Simulation summary

| Crystal | Symmetry | experiment | Theory | Result |
|---|---|---|---|---|
| monoclinic CoGe | C2/m | a = 11.65, b = 3.807, c = 4.945 Å (on the paper's own axes), density = 8.24 g/cm³ (Ni3Sn4 type, pycnometric) | PBE | unit-cell parameter a 11.73 Å; lattice constant b 3.758 Å; unit-cell parameter c 4.927 Å; theoretical density 8.159 g/cm3; average nearest-neighbor distance ⟨dNN⟩ 2.397 Å; β (conventional cell) 99.45 ° |
| stibiocolumbite (SbNbO4) | - | a = 5.557, b = 4.932, c = 11.795 Å (diffraction, on the paper's own axes) | r2SCAN | unit-cell parameter a 5.566 Å; lattice constant b 4.936 Å; unit-cell parameter c 11.91 Å |